Simulation summary

L12 Pd₃Fe (space group Pm-3m) by PBEsol → net moment 1.1 μB/atom; vs measured: saturation moment per atom 1.09 μB (experimental moment per formula unit)
rock-salt gadolinium bismuthide (001) surface, 15.7 Å thick by SOGGA → net moment 3.5 μB/atom
U₄PdPt₃Au₁₆ (space group P-43m) by r²SCAN → net moment 0.4 μB/atom
Fe₂Pt₃Ni (110) surface (space group P4/mmm), 7.6 Å thick by r²SCAN → net moment 1.4 μB/atom
MnNiSn (10-10) surface (space group P6₃/mmc), 11.2 Å thick by r²SCAN → net moment 1.4 μB/atom
Ti2Pd5Cu (space group I4/mmm) by r²SCAN → net moment 0.1 μB/atom
Co6PdNi (space group P3m1), (11-20) surface, 6.3 Å film by PBEsol → net moment 1.5 μB/atom
LaCoPdP2, (110) film, about 8 Å thick ({100} on the underlying tetragonal axes), with Fe for the outermost Co by PBEsol → net moment 0.2 μB/atom
MnAuO₃ (space group P2₁/m) by PBEsol (remark: not the ground state) → net moment 0.8 μB/atom
MnAu₂Ag (100) surface (space group I-4m2), 8.0 Å thick by TASK → net moment 1.2 μB/atom
NaLiMnBr₂Cl₂ (space group Pm) by r²SCAN+SOC → net moment 0.7 μB/atom
LiUN₂ (001) surface (space group I4₁/amd), 5.5 Å thick by HSE06 → net moment 0.2 μB/atom
Fe₅Ni, (010)-cut slab, approximately 15 Å thick, {110} in cubic notation, with chromium replacing the outermost iron by HSE06 (remark: doubtful: the result may owe much to the strain of another method's geometry) → net moment 2.5 μB/atom
Y₂Mn₂ReNiSi₄ (space group I-4) by vdW-DF2 → net moment 0.4 μB/atom
Ca5Ir3S6O6 (space group P-62m) by optB88-vdW → net moment 0.2 μB/atom
Ti₅RhCo₄ (101) surface (space group P4/mmm), 11.5 Å thick by PBEsol (remark: doubtful) → net moment 0.2 μB/atom